DFT results

When As substituting for Sn in Sn$_{2}$Pd$_{6}$P (space group P31m) (on 1 of 12 sublattice sites) is calculated with DFT-r2SCAN, the lattice constant a is 6.963 Å, the lattice constant c is 3.428 Å, the mean distance from the doped site to its 9 nearest neighbours is 2.669 Å and the change in volume per atom is -0.582 %.
When Au substituting for Cu (site 1 of 2) in luzonite Cu$_{3}$AsS$_{4}$ (on 1 of 12 sublattice sites) is calculated with DFT-r2SCAN, the lattice constant a is 5.310 Å, the lattice constant c is 10.46 Å, the mean distance from the doped site to its 4 nearest neighbours is 2.458 Å and the change in volume per atom is 1.708 %.
We ran DFT-PBEsol on Au substituting for Ga in GaCr$_{2}$C MAX phase (on 1 of 8 sublattice sites) and found that its lattice constant a is 2.830 Å, its lattice constant c is 12.53 Å, its mean distance from the doped site to its 12 nearest neighbours is 2.760 Å and its change in volume per atom is 1.129 %.
When SrBaSi (space group Pnma) is calculated with DFT-r2SCAN, the lattice constant a is 8.596 Å, the lattice constant b is 5.252 Å, the lattice constant c is 9.611 Å, the density is 3.873 g/cm³, the mean distance to the nearest neighbour is 3.284 Å and the mean distance from Sr to its 4 nearest neighbours is 3.244 Å.
When Si substituting for P in TiBaP$_{2}$S$_{8}$ (space group P$\bar{3}$) (on 1 of 6 sublattice sites) is calculated with DFT-r2SCAN, the lattice constant a is 5.979 Å, the lattice constant c is 8.621 Å, the mean distance from the doped site to its 4 nearest neighbours is 2.117 Å and the change in volume per atom is 0.172 %.
When Li substituting for Ta in D022 Al$_{3}$Ta (space group I4/mmm) (on 1 of 9 sublattice sites) is calculated with DFT-r2SCAN, the lattice constant a is 3.841 Å, the lattice constant c is 8.510 Å, the mean distance from the doped site to its 12 nearest neighbours is 2.822 Å and the change in volume per atom is 0.347 %.
When a (110) film of Sc3AuAl2 (about 10 Å thick) is calculated with DFT-PBEsol, the lattice constant a is 4.801 Å, the lattice constant b is 9.826 Å, the mean distance to the nearest neighbour is 2.840 Å and the height between the outermost atoms is 7.684 Å.
We ran DFT-r2SCAN on VRuCoPt (space group Pmmm) and found that its lattice constant a is 3.612 Å, its lattice constant b is 3.685 Å and its lattice constant c is 3.859 Å.
We ran DFT-PBEsol on TiZrGe$_{2}$O$_{8}$ (space group Cmm2) and found that its lattice constant a is 6.399 Å, its lattice constant b is 6.502 Å and its lattice constant c is 6.042 Å.
We ran DFT-r2SCAN on Sn substituting for Ga in GaNbO4 (space group C2/m) (1 in 6) and found that its lattice constant a is 12.58 Å, its lattice constant b is 3.815 Å, its lattice constant c is 6.678 Å, its mean distance from the doped site to its 6 nearest neighbours is 2.051 Å and its change in volume per atom is 2.090 %.
We ran DFT-r2SCAN on Ga substituting for Si (site 2 of 2) in Co6Hf2ZrSi6 (space group Fmmm) (1 in 18) and found that its lattice constant a is 5.253 Å, its lattice constant b is 9.574 Å, its lattice constant c is 15.76 Å, its mean distance from the doped site to its 5 nearest neighbours is 2.312 Å and its change in volume per atom is 0.528 %.
When W substituting for Mo (14-fold site) in CrMo$_{3}$ (space group P4/mmm) (on 1 of 24 sublattice sites) is calculated with DFT-r2SCAN, the lattice constant a is 3.083 Å, the lattice constant c is 6.161 Å, the mean distance from the doped site to its 14 nearest neighbours is 2.847 Å and the change in volume per atom is 0.051 %.
We ran DFT-r2SCAN on SnHgAg$_{2}$S$_{2}$Se$_{2}$ (space group C2) and found that its lattice constant a is 13.48 Å, its lattice constant b is 5.870 Å and its lattice constant c is 5.903 Å.
We ran DFT-r2SCAN on Nb substituting for Ta in theta-TaN (with 12.5% niobium) and found that its lattice constant a is 2.942 Å, its lattice constant c is 2.888 Å, its mean distance from the doped site to its 6 nearest neighbours is 2.239 Å and its change in volume per atom is 0.052 %.
We ran DFT-r2SCAN on SnZn$_{2}$GeAs$_{4}$ (space group I$\bar{4}$) and found that its lattice constant a is 5.766 Å and its lattice constant c is 11.49 Å.
When Ni substituting for Sc in wolframite-type ScTaO4 (space group P2/c) (1 in 8) is calculated with DFT-HSE06, the lattice constant a is 4.772 Å, the lattice constant b is 5.673 Å, the lattice constant c is 5.093 Å, the mean distance from the doped site to its 6 nearest neighbours is 2.023 Å and the change in volume per atom is -1.117 %.
We ran DFT-r2SCAN on As substituting for Te (next to 2 Cd and 2 Mg) in ordered Mg$_{0.75}$Cd$_{0.25}$Te (space group P$\bar{4}$m2) (on 1 of 16 sublattice sites) and found that its lattice constant a is 4.541 Å, its lattice constant c is 13.07 Å, its mean distance from the doped site to its 4 nearest neighbours is 2.615 Å and its change in volume per atom is -1.359 %.
When Li substituting for Au in Au$_{2}$Mg$_{2}$Ba (space group I4/mmm) (on 1 of 10 sublattice sites) is calculated with DFT-r2SCAN, the lattice constant a is 4.477 Å, the lattice constant c is 12.75 Å, the mean distance from the doped site to its 5 nearest neighbours is 2.985 Å and the change in volume per atom is 1.205 %.
We ran DFT-r2SCAN on Hf substituting for Sr (next to 4 In and 3 Sn) in SnInSr$_{2}$ (space group P2$_{1}$/m) (on 1 of 16 sublattice sites) and found that its lattice constant a is 6.556 Å, its lattice constant b is 4.631 Å, its lattice constant c is 9.521 Å, its mean distance from the doped site to its 7 nearest neighbours is 3.230 Å and its change in volume per atom is -3.136 %.
When Zr substituting for Ti in Sn$_{3}$TiS$_{5}$Se$_{3}$ (space group Pm) (on 1 of 4 sublattice sites) is calculated with r²SCAN+D3(BJ), the lattice constant a is 6.425 Å, the lattice constant b is 3.674 Å, the lattice constant c is 12.04 Å, the mean distance from the doped site to its 6 nearest neighbours is 2.612 Å and the change in volume per atom is 1.024 %.
When Mn substituting for Te (4-fold site) in Te4O9 (space group R-3) (1 in 8) is calculated with r²SCAN+rVV10, the lattice constant a is 9.265 Å, the lattice constant c is 14.48 Å, the mean distance from the doped site to its 4 nearest neighbours is 1.831 Å and the change in volume per atom is -2.796 %.
We ran DFT-HSE06 on F substituting for O (site 1 of 3) in NaH$_{3}$N$_{2}$C$_{2}$O$_{3}$ (space group P2$_{1}$/m) (on 1 of 12 sublattice sites) and found that its lattice constant a is 5.184 Å, its lattice constant b is 6.585 Å, its lattice constant c is 7.299 Å, its mean distance from the doped site to its nearest neighbour is 2.128 Å and its change in volume per atom is 3.384 %.
When AgY$_{4}$ (space group I4/m) is calculated with DFT-r2SCAN, the lattice constant a is 8.945 Å and the lattice constant c is 3.688 Å.
We ran DFT-r2SCAN on Nb substituting for Ti (next to 4 Al and 8 Ti) in AlZn$_{2}$Ti$_{5}$ (space group I4/mmm) (on 1 of 20 sublattice sites) and found that its lattice constant a is 4.006 Å, its lattice constant c is 15.87 Å, its mean distance from the doped site to its 12 nearest neighbours is 2.855 Å and its change in volume per atom is 0.185 %.
We ran r²SCAN+D3(BJ) on Ge substituting for Se in tetradymite-type Sb$_{2}$SeTe$_{2}$ (on 1 of 7 sublattice sites) and found that its lattice constant a is 4.178 Å, its lattice constant c is 30.27 Å, its mean distance from the doped site to its 6 nearest neighbours is 2.889 Å and its change in volume per atom is -1.177 %.
We ran DFT-r2SCAN on enargite-type Cu$_{3}$PS$_{4}$ and found that its lattice constant a is 7.215 Å, its lattice constant b is 6.286 Å and its lattice constant c is 6.036 Å. Experimentally, it has a = 7.289, b = 6.334, c = 6.083 Å (single crystal, 296 K, single-crystal XRD, on the paper's own axes).
We ran DFT-PBEsol on Co$_{5}$Nb (space group F$\bar{4}$3m) and found that its lattice constant a is 6.511 Å.
We ran DFT-r2SCAN on Fe substituting for Cr in hollandite-type Cr$_{4}$KO$_{8}$ (with 12.5% iron) and found that its lattice constant a is 9.718 Å and its lattice constant c is 2.933 Å.
We ran DFT-r2SCAN on Ca substituting for La (site 2 of 2) in La6PSb5 (space group C2/m) (1 in 18) and found that its lattice constant a is 7.939 Å, its lattice constant b is 13.74 Å, its lattice constant c is 7.924 Å, its mean distance from the doped site to its 6 nearest neighbours is 3.244 Å and its change in volume per atom is -0.288 %.
We ran DFT-PBEsol on In$_{2}$NiTe$_{4}$ (space group C2) and found that its lattice constant a is 8.406 Å, its lattice constant b is 11.94 Å, its lattice constant c is 5.913 Å, its density is 6.274 g/cm³, its mean distance to the nearest neighbour is 2.563 Å and its mean distance from Ni to its 4 nearest neighbours is 2.457 Å.
When SnSi3C (space group R3m) is calculated with DFT-r2SCAN, the lattice constant a is 3.715 Å, the lattice constant c is 46.57 Å, the density is 3.849 g/cm³, the mean distance to the nearest neighbour is 2.189 Å and the shortest distance between two atoms is 1.893 Å.
We ran DFT-r2SCAN on Ge substituting for Al (site 2 of 3) in Al$_{3}$Ga$_{2}$N$_{2}$P$_{3}$ (space group P1) (on 1 of 9 sublattice sites) and found that its lattice constant a is 3.545 Å, its lattice constant b is 4.890 Å, its lattice constant c is 9.648 Å, its mean distance from the doped site to its nearest neighbour is 1.965 Å and its change in volume per atom is -0.286 %.